DFT results

PBEsol run on Y3AsBi2 (P-3m1), using the Y3PBi2 cell parameters (remark: without LO-TO splitting) finished: highest phonon wavenumber at q = 0 (without LO–TO splitting) = 191 cm-1
optB88-vdW run on HfSn2S6 (R-3) (remark: without LO-TO splitting) finished: highest phonon wavenumber at q = 0 (without LO–TO splitting) = 317 cm-1
PBEsol run on LiZn2InSe4 (I-42m) (remark: without LO-TO splitting) finished: highest phonon wavenumber at q = 0 (without LO–TO splitting) = 387 cm-1
PBEsol run on Cd3Hg2SeTe4 (R3m), (10-10) biaxial strain, ε∥ = -2.4%, ε⊥ = 0 (remark: without LO-TO splitting) finished: highest phonon wavenumber at q = 0 (without LO–TO splitting) = 174 cm-1
PBEsol run on YAgSe2 (C2) (remark: without LO-TO splitting) finished: highest phonon wavenumber at q = 0 (without LO–TO splitting) = 195 cm-1
PET-MAD-S 1.6 (machine-learned potential) run on InGa2AlSb4 (I-4), [110] axis strained by +3%, remaining dimensions unchanged (remark: without LO-TO splitting) finished: highest phonon wavenumber at q = 0 (without LO–TO splitting) = 289 cm-1
MEAM (force field) run on V2Ni (Fmmm), +2% biaxial strain in the (010) plane (remark: doubtful: it relaxed to a cell whose proportions differ from the given one's by over 8%; without LO-TO splitting) finished: highest phonon wavenumber at q = 0 (without LO–TO splitting) = 315 cm-1
r2SCAN run on Ca3Sc2O6 (I4/mmm) (remark: without LO-TO splitting) finished: highest phonon wavenumber at q = 0 (without LO–TO splitting) = 721 cm-1
GFN1-xTB (tight binding) run on ordered Ge0.375Sn0.625 (R3m) (remark: without LO-TO splitting) finished: highest phonon wavenumber at q = 0 (without LO–TO splitting) = 232 cm-1
HSE06 run on CuAg3Si2Se6 (P1), P = 1.5 GPa (remark: without LO-TO splitting) finished: highest phonon wavenumber at q = 0 (without LO–TO splitting) = 473 cm-1
PBEsol run on InAl3AsSb3 (Cm), +2% biaxial strain parallel to (001) (remark: without LO-TO splitting) finished: highest phonon wavenumber at q = 0 (without LO–TO splitting) = 329 cm-1
SevenNet-l3i5 (machine-learned potential) run on B2NP (R3m), -0.75% biaxial strain parallel to (0001) (remark: without LO-TO splitting) finished: highest phonon wavenumber at q = 0 (without LO–TO splitting) = 1037 cm-1
r2SCAN run on KAlS2 (I-42d), using the KAlSe2 cell parameters (remark: without LO-TO splitting) finished: highest phonon wavenumber at q = 0 (without LO–TO splitting) = 393 cm-1
PBEsol run on CaCdGe (P4/nmm), using the CaMgGe cell parameters (remark: without LO-TO splitting) finished: highest phonon wavenumber at q = 0 (without LO–TO splitting) = 185 cm-1
AM05 run on AuCu I (remark: without LO-TO splitting) finished: highest phonon wavenumber at q = 0 (without LO–TO splitting) = 204 cm-1
PET-OMat-S (machine-learned potential) run on Ga4P2AsSb (P3m1), +2% uniaxial strain along [1-100] (remark: without LO-TO splitting) finished: highest phonon wavenumber at q = 0 (without LO–TO splitting) = 340 cm-1
HSE06 run on RuPt (R-3m) (remark: without LO-TO splitting) finished: highest phonon wavenumber at q = 0 (without LO–TO splitting) = 287 cm-1
PET-OMat-S (machine-learned potential) run on BaAu2BAs (I4mm) (remark: without LO-TO splitting) finished: highest phonon wavenumber at q = 0 (without LO–TO splitting) = 652 cm-1
PBEsol run on Rb2TaSBr5 (I4mm) (remark: without LO-TO splitting) finished: highest phonon wavenumber at q = 0 (without LO–TO splitting) = 466 cm-1
r2SCAN run on In2Al5P3Bi4 (R3m), using the In2Al5P3Sb4 cell parameters (remark: without LO-TO splitting) finished: highest phonon wavenumber at q = 0 (without LO–TO splitting) = 443 cm-1
r2SCAN run on WMoIrCu (Pmmm) (remark: without LO-TO splitting) finished: highest phonon wavenumber at q = 0 (without LO–TO splitting) = 234 cm-1
r2SCAN run on Pt2CuAl (P4/mmm) (remark: without LO-TO splitting) finished: highest phonon wavenumber at q = 0 (without LO–TO splitting) = 255 cm-1
LDA run on B1 cadmium oxide, [001] axis strained uniaxially by -1.6% (remark: without LO-TO splitting) finished: highest phonon wavenumber at q = 0 (without LO–TO splitting) = 337 cm-1 [lab value: unstrained CdO (rocksalt, Fm-3m): highest zone-centre phonon 262 cm⁻¹ (infrared measurements)]
N12 run on InGa5As3Sb3 (P3m1), (0001) biaxial strain, ε∥ = +2.4%, ε⊥ = 0 (remark: without LO-TO splitting) finished: highest phonon wavenumber at q = 0 (without LO–TO splitting) = 247 cm-1